At the r2SCAN meta-GGA level, tetragonal Y₂Ge₂O₇ shows an average volume per atom of 13 Å3/atom. As measured, it has a volume of 13.02 Å³/atom (diffraction).
According to r²SCAN+rVV10, ordered Ga₀.₇₅Al₀.₂₅Sb (P4̄3m) has an average volume per atom of 29 Å3/atom.
At the r2SCAN meta-GGA level, a disordered solid solution of In₀.₃₆₇Al₀.₆₃₃N (P6₃mc) shows an average volume per atom of 12 Å3/atom.
According to r2SCAN meta-GGA, pyrochlore Hf₂La₂O₇ has an average volume per atom of 14 Å3/atom.